{"compound": "barium zirconium tin oxide (Ba2ZrSnO6)", "space_group": "P4/mmm", "measured": "BaZr0.5Sn0.5O3 (alloy, Pm-3m): band gap = 4.2 eV (UV-vis diffuse reflectance at room temperature)", "method": "MS2", "calculated lowest direct band-gap energy E_dir [eV]": 3.129}
{"compound": "Gd2Rh6BC", "space_group": "Fm-3m", "method": "GGA-PBEsol", "formation energy per atom [eV/atom]": -0.64}
{"compound": "SrAl2B2O7", "space_group": "R32", "system": "constrained to the CaAl2B2O7 lattice", "method": "HSE", "calculated lowest direct band-gap energy E_dir [eV]": 6.632}
{"compound": "intermetallic Pd6Cu2AgZn3", "space_group": "P-1", "method": "PBEsol+DMFT", "largest long-lived d-shell local moment in the paramagnetic state [μ_B]": 0.014, "maximum instantaneous local moment of a d shell [μ_B]": 0.566, "ratio of the quasiparticle effective mass to the band mass": 1.016}